First-principles data

When ordered HgS0.25Se0.5Te0.25 in R3m is calculated with r2SCAN meta-GGA, the average volume per atom is 30.2 Å3/atom. When ordered CeSeBr0.5Cl0.5 in P-4m2 (uniaxial strain ∥ [001]: +1%) is calculated with PET-OMat-S (machine-learned potential), the average volume per atom is 26.3 Å3/atom. We ran r²SCAN+D3(BJ) on TiTeSe2 in Pm (+3.6% uniaxial strain along [100]) and found that its average volume per atom is 23.7 Å3/atom. We ran HSE06 hybrid DFT on Y4Ir7Pb6 in Im-3m (uniaxial strain ∥ [001]: +0.5%) and found that its average volume per atom is 20.3 Å3/atom. When ordered K0.5Li0.5NbO3 in R3 is calculated with SevenNet-0 (machine-learned potential), the average volume per atom is 15.7 Å3/atom. We ran r2SCAN meta-GGA on Sr3CaO4 in Pm-3m and found that its average volume per atom is 16.4 Å3/atom. When Ba2CuWO6 in I4/mmm is calculated with DFT (PBEsol), the average volume per atom is 13.2 Å3/atom. As measured, Ba2CuWO6 (I4/m) has a volume of 13.37 Å³/atom (diffraction). We ran DFT (PBEsol) on Hg3Se2Te in P31m and found that its average volume per atom is 30.8 Å3/atom. We ran r2SCAN meta-GGA on Al3NAs2 in P-3m1 and found that its average volume per atom is 14.6 Å3/atom. We ran DFT (PBEsol) on Lu3MoO in R-3c and found that its average volume per atom is 18.6 Å3/atom. When LaScAg2Cd2As4 in P3m1 is calculated with r2SCAN meta-GGA, the average volume per atom is 22.7 Å3/atom. When C10H8Br2Cl2N2Pd in P-1 (at 1 gigapascals) is calculated with rVV10, the average volume per atom is 12.7 Å3/atom. When C10H8Br2Cl2N2Pd (P-1) at ambient pressure is measured, the volume is 14.00 Å³/atom (150 K, diffraction).